DFT results

Ag2InGaSe4 [I-4] / DFT-HSE06 / theoretical direct gap Eg,dir: 1.159 eV; vs expt.: AgGa0.5In0.5Se2 (alloy, I-42d): band gap = 1.4 eV (optical transmission edge)
Cu3Al [I4/mmm] / rSCAN / density of states within about 0.2 eV of the Fermi energy: 0.299 states/eV per atom / average Fermi velocity: 10.18 10⁵ m/s
Ga4AsSb3 [Pmm2], on the lattice of In4AsSb3 / PET-OMat-S (machine-learned potential) (remark: without LO-TO splitting) / highest Γ-point phonon frequency: 173 cm⁻¹
BaBeAsH [P3m1] / GLLB-SC / harmonic mean of the directional hole effective masses: 0.904 m₀
HfTi3P4 [Pm-3m], on the lattice of HfZr3P4 / PBEsol+DMFT / theoretical energy gap: 0.00 eV
wurtzite BAs [P6_3mc], at 12 GPa / PET-OMAD-S+D3(BJ) (machine-learned potential) / average volume per atom: 12.4 Å³ per atom; vs expt.: BAs (F-43m) at ambient pressure: volume = 13.63 Å³/atom (diffraction)
YCuAl5 [P4/mmm] / SevenNet-l3i5 (machine-learned potential) / G_Hill: 31.89 GPa / Hill Young's modulus EH: 84.88 GPa / single-crystal elastic constant C11: 120.0 GPa / single-crystal elastic constant C12: 60.21 GPa / single-crystal elastic constant C13: 67.21 GPa / single-crystal elastic constant C33: 124.7 GPa
hcp Cd [P63/mmc], at 1.5 GPa / DFT-PBEsol (remark: doubtful: two programs disagree under PBEsol; without LO-TO splitting) / highest Γ-point phonon frequency: 103 cm⁻¹
MoTiSiGe3 [C2], -2.25% biaxial strain in the (010) plane / BEEF-vdW / density of states within about 0.2 eV of the Fermi energy: 0.406 states/eV per atom / strain energy per atom: 16.64 meV/atom / mean in-plane normal stress in the tension-positive convention: -8.129 GPa
SrLaAg2Ge2 [P-3m1] / SevenNet-l3i5 (machine-learned potential) / G_Hill: 25.37 GPa / Hill Young's modulus EH: 65.45 GPa / single-crystal elastic constant C11: 113.6 GPa / single-crystal elastic constant C12: 51.86 GPa / single-crystal elastic constant C13: 34.41 GPa / single-crystal elastic constant C33: 50.10 GPa
TaNbCo3Cu [R3m], +3% biaxial strain in the (0001) plane / LDA (VWN) / density of states within about 0.2 eV of the Fermi energy: 1.164 states/eV per atom
PdRh2 [P-3m1] / PET-OMat-S (machine-learned potential) / average volume per atom: 14.4 Å³ per atom
Ta3Pt [Pm-3n] / DFT-r2SCAN / average volume per atom: 17.2 Å³ per atom
AuAlS2 [P6_3/mmc] / GW (G₀W₀@LDA) / theoretical energy gap: 2.54 eV
Ti8LiPtCu2 [C2/m] / DFT-PBEsol (remark: doubtful: it relaxed to a cell whose proportions differ from the given one's by over 8%) / longitudinal sound speed in the polycrystalline material: 5.463 km s⁻¹ / aggregate shear-wave velocity VS: 2.768 km s⁻¹ / elastic Debye temperature θD: 373.1 K
CdGa2O4 spinel / PET-OMat-S (machine-learned potential) (remark: without LO-TO splitting) / highest Γ-point phonon frequency: 670 cm⁻¹
CsCa2TaO5 [Immm] / DFT-r2SCAN / effective mass of electrons: 0.91 m₀
Hf3SSe2Te3 [P3m1], -4.5% biaxial strain in the (0001) plane, other dimensions held / r2SCAN+D3(BJ) / lowest Γ-point phonon frequency excluding acoustic modes (imaginary reported as negative): 21.20 cm⁻¹
TaNb4N5 [P-6m2] / PET-MAD-S 1.6 (machine-learned potential) / bulk modulus: 269 GPa
EuGe2-type BaSi2, at 1 GPa / PET-OMAD-S (machine-learned potential) / average volume per atom: 24.1 Å³ per atom; vs expt.: BaSi2 (P-3m1) at ambient pressure: volume = 25.20 Å³/atom (diffraction)
ZnInGaTe4 [I-4] / PET-OMAD-S (machine-learned potential) / single-crystal elastic constant C44: 24.51 GPa / Poisson's ratio (Hill): 0.252 / longitudinal sound speed in the polycrystalline material: 3.092 km s⁻¹ / aggregate shear-wave velocity VS: 1.781 km s⁻¹ / elastic Debye temperature θD: 187.3 K
YZn3Al2 [P6/mmm] / DFT-HSE06 / E_form: -0.24 eV/atom
NaLiS2 [P-6m2] / SevenNet-l3i5 (machine-learned potential) / E_form: -0.80 eV/atom
MnPt2Ga [P4/mmm] / PBEsol+SOC (remark: not the ground state) / net spin moment: 1.03 μB/atom
BeHg3S4 [P-43m] / HISS+SOC / harmonic mean of the directional hole effective masses: 0.851 m₀
Sr2TiGeO6 [Fm-3m] / HISS / elastic Debye temperature θD: 715.8 K
BaPt2As [I-42d], -2% uniaxial strain along [110] / HISS / theoretical energy gap: 0.00 eV
AgZn2InS4 [I-42m] / PET-MAD-S 1.6 (machine-learned potential) / bulk modulus: 65 GPa
YTiGe [P4/nmm] / DFT-PBEsol / average volume per atom: 20.4 Å³ per atom; vs expt.: volume = 20.85 Å³/atom (diffraction)
Ti2ZnN [P6_3/mmc], -2.4% uniaxial strain along [1-100] / MACE-MPA-0 (machine-learned potential) / average volume per atom: 13.3 Å³ per atom
MgCu2In2S5 [Cm], +4.5% biaxial strain in the (010) plane, other dimensions held / DFT-r2SCAN / strain energy per atom: 38.78 meV/atom / mean in-plane normal stress in the tension-positive convention: 5.740 GPa
LiSrAs [P4/nmm] / DFT-PBEsol / bulk modulus: 43 GPa